First-principles data

Task: estimate the PBEsol result for TiNbCo4Al2 (Pmm2, orthorhombic) (uniaxial strain ε = -2% along [001]).
Answer: a 3.684 Å, cell length b 3.867 Å, c 7.009 Å, D_calc 7.157 g/cc, average nearest-neighbor distance 2.459 Å and smallest first-neighbour distance of titanium 2.377 Å

Task: estimate the r²SCAN result for Cd8S7Se (P2/m).
Answer: ⟨dNN⟩ (Cd site, 6-fold coordination) 2.745 Å

Q: What does vdW-DF-cx give for Ge2SiC (Pmm2, orthorhombic) (external pressure of 6 GPa)?
A: The near-Fermi-level density of states (DOS, window half-width ≈ 0.2 eV) is 0.137 states/eV per atom.

Q: What does HSE06@PBE give for NaGeI3 (R3m)?
A: The calculated band gap is 1.46 eV.

Task: estimate the PBE+D3(BJ) result for KO4Cl (F-43m, cubic).
Answer: calculated band gap 5.22 eV
As measured, KO4Cl (Pnma) has a band gap of 6.0 eV (approximate value).

Task: estimate the PBEsol result for AgNaNiF4 (I4mm).
Answer: D_calc 4.835 g/cc, average nearest-neighbor distance 2.045 Å, a 3.923 Å, c 11.85 Å and ⟨dNN⟩ (Ag site, 9-fold coordination) 2.676 Å

Q: What does PBEsol give for Ga6AlP3As4 (R3m, rhombohedral)?
A: The a is 3.936 Å, the c is 67.53 Å, the D_calc is 4.607 g/cc, the average nearest-neighbor distance is 2.395 Å, the smallest first-neighbour distance of gallium is 2.355 Å and the maximum first-shell bond length around gallium is 2.449 Å.

Task: estimate the MACE-MPA-0 (machine-learned potential) result for SiAs2O7 (P63/m, hexagonal) (remark: without LO-TO splitting).
Answer: ω_max(Γ) 987 cm^-1

Task: estimate the HSEsol result for a sheet of GaTe.
Answer: electron affinity 3.59 eV

Task: estimate the PBE result for HfGeO4 (Cmmm, orthorhombic).
Answer: harmonic mean of the directional hole effective masses 1.756 m₀

Task: estimate the PBEsol result for ordered Si0.5Ge0.5 (R3m, rhombohedral).
Answer: calculated minimum direct band gap 0.422 eV

Task: estimate the rSCAN result for Sn2ZrTiO6 (Amm2) (remark: doubtful).
Answer: harmonic mean of the directional hole effective masses 0.578 m₀

Task: estimate the PBE result for HfPtSi2 (Pmn21, orthorhombic) (-3.6% (001) biaxial strain, out-of-plane dimension fixed) (remark: doubtful).
Answer: strain energy per atom 54.77 meV/atom

Q: What does r²SCAN give for B11 TiAu (P4/nmm)?
A: The volume is 16.9 Å^3/atom.
Experiment gives TiAu (Pm-3m) a volume of 17.23 Å³/atom (diffraction).

Q: What does PBE0@PBE give for MgCd3Zn2Te6 (P3m1, trigonal) (biaxially strained by +2% in the (0001) plane)?
A: The calculated band gap is 2.43 eV.

Task: estimate the PET-OMat-S (machine-learned potential) result for Ga3AlP2As2 (P3m1, trigonal).
Answer: formation enthalpy -0.41 eV per atom

Task: estimate the PBEsol result for NiTeSe (P3m1, trigonal) (uniaxial strain ε = +1% along [0001]).
Answer: a 3.688 Å, c 4.954 Å, D_calc 7.547 g/cc, average nearest-neighbor distance 2.456 Å, smallest first-neighbour distance of selenium 2.420 Å and maximum first-shell bond length around selenium 2.420 Å
As measured, unstrained NiTeSe (kitkaite, hexagonal, P-3m1) has a density of 7.19 g/cm³.

Task: estimate the LDA result for Sn (Imma, orthorhombic) (biaxially strained by -4.5% in the (001) plane).
Answer: near-Fermi-level density of states (DOS, window half-width ≈ 0.2 eV) 0.415 states/eV per atom and Fermi-surface average of vF 13.02 10⁵ m/s

Task: estimate the PBE result for La4N2Se3 (Pnnm, orthorhombic) (at the lattice parameters of La4N2S3).
Answer: calculated minimum direct band gap 1.495 eV

Q: What does PBEsol give for Al5BN6 (R3, rhombohedral) (biaxially strained by +1% in the (0001) plane)?
A: The CBM effective mass is 0.34 m₀.

Task: estimate the PBE result for Cu3Au-type PtNi3.
Answer: a 3.654 Å, D_calc 12.63 g/cc, average nearest-neighbor distance 2.584 Å, smallest first-neighbour distance of platinum 2.584 Å and maximum first-shell bond length around platinum 2.584 Å
In experiments on it, a = 3.646 Å (295 K).

Q: What does r²SCAN give for Bi2Co2Al2O9 (Pbam, orthorhombic)?
A: The magnetic moment per atom is 0.00 μB/atom.

Q: What does PBEsol give for HfZr (P-6m2) (at 6 GPa)?
A: The calculated band gap is 0.00 eV.

Task: estimate the vdW-DF2 result for ordered In0.5Sc0.5N (P3m1, trigonal).
Answer: CBM effective mass 0.55 m₀